Simulation summary

- Cs3YBiSb [Pbcm]: DFT-r2SCAN volume 52.4 Å³/atom
- Sc3Nb7Al2 [P4/mmm]: DFT-r2SCAN volume 18.9 Å³/atom
- B2 HfCo: r2SCAN+rVV10 volume 15.7 Å³/atom; vs observed: volume 15.84 Å³/atom (diffraction)
- orthorhombic antimony selenide: rev-vdW-DF2 volume 27.6 Å³/atom; vs observed: volume 27.09 Å³/atom (diffraction)
- BaSr2Ta2Si2N8 [Pca2_1]: DFT-r2SCAN volume 16.2 Å³/atom
- NiAs-type vanadium phosphide: DFT-r2SCAN volume 14.0 Å³/atom; vs observed: volume 13.62 Å³/atom (diffraction)
- KW2SbO8 [P1]: DFT-r2SCAN volume 15.6 Å³/atom
- Pd4CuH2 [Immm]: DFT-r2SCAN volume 11.0 Å³/atom
- CsFe3Te3 [P-3]: r2SCAN+rVV10 volume 27.7 Å³/atom
- Be2SeS [Pna21]: DFT-r2SCAN volume 15.8 Å³/atom
- AcPaO4 [R-3m]: DFT-r2SCAN volume 14.9 Å³/atom
- SnGeSi4 [P2/m]: DFT-r2SCAN volume 23.4 Å³/atom
- WMoO6 [P-1]: DFT-r2SCAN volume 13.4 Å³/atom
- CaAgI3 [C2/m]: DFT-r2SCAN volume 40.7 Å³/atom
- Au3Si4P4H [P3m1]: DFT-r2SCAN volume 19.3 Å³/atom
- NaVO3 [R-3]: r2SCAN+rVV10 volume 11.2 Å³/atom; vs observed: NaVO3 (Cc): volume 13.74 Å³/atom (diffraction)
- Li2MgGa [F-43m]: DFT-r2SCAN volume 17.1 Å³/atom
- TiWSi4 [P4/mmm]: DFT-PBEsol volume 13.6 Å³/atom
- LiCu2Bi8As [P3m1]: rev-vdW-DF2 volume 29.4 Å³/atom
- CuZnAlWN4 [I-4]: DFT-HSE06 volume 11.7 Å³/atom
- LiGaGeSe4 [I-4]: r2SCAN+rVV10 volume 24.2 Å³/atom
- Zr5NbN5H2 [R3m]: DFT-r2SCAN volume 11.1 Å³/atom
- full-Heusler Fe2TiGe [Fm-3m]: DFT-PBEsol volume 11.7 Å³/atom
- Zr4BeB7 [P6/mmm]: DFT-r2SCAN volume 10.6 Å³/atom